DFT results

TiSe$_{2}$ (titanium(IV) selenide) in Fm$\bar{3}$m, pressure: 2 GPa | SevenNet-0 (machine-learned potential) | mean atomic volume 20.8 Å3/atom [experiment: TiSe2 (P-3m1) at ambient pressure: volume = 21.60 Å³/atom (diffraction)]